First-principles data

We ran r²SCAN on BaSrZr₂O₆ (R3m, No. 160) (external pressure of 15 GPa) and found that its atomic volume is 13.5 Å³ per atom.
We ran HSE06 on K4Ta3NbO12 (Im-3m) (+2% biaxial strain in the (111) plane) and found that its atomic volume is 13.0 Å³ per atom.
We ran r2SCAN+D3(BJ) on beta-TeO₂ ((001) biaxial strain, ε = -4.5%) and found that its atomic volume is 14.5 Å³ per atom. Experimentally, unstrained TeO2 (Pbca) has a volume of 15.36 Å³/atom (diffraction).
When Zr₂CdN (Cmcm, No. 63) is calculated with N12, the atomic volume is 16.6 Å³ per atom.
We ran r²SCAN on CoNiGe2Si2 (R3m) and found that its atomic volume is 13.7 Å³ per atom.
When VCu₃ (Fm-3m, No. 225) is calculated with HSE06, the atomic volume is 12.1 Å³ per atom.
When FeRu₃ (I4/mmm, No. 139) is calculated with PBEsol (remark: not the ground state), the atomic volume is 12.7 Å³ per atom.
When AgZn₂GaS₂Se₂ (Cm, No. 8) is calculated with SevenNet-0+D3(BJ) (machine-learned potential), the atomic volume is 22.1 Å³ per atom.
We ran AM05 on Pt₂Si₃ (P6₃/mmc, No. 194) and found that its atomic volume is 15.7 Å³ per atom.
We ran r2SCAN+D3(BJ) on ZrTaS2Te2 (P3m1) and found that its atomic volume is 24.7 Å³ per atom.
When Cd₂PbO₄ (Pbam, No. 55) is calculated with SevenNet-l3i5 (machine-learned potential), the atomic volume is 14.1 Å³ per atom.
We ran PET-OMat-S (machine-learned potential) on indium beta-alumina (InAl₁₁O₁₇) and found that its atomic volume is 11.0 Å³ per atom.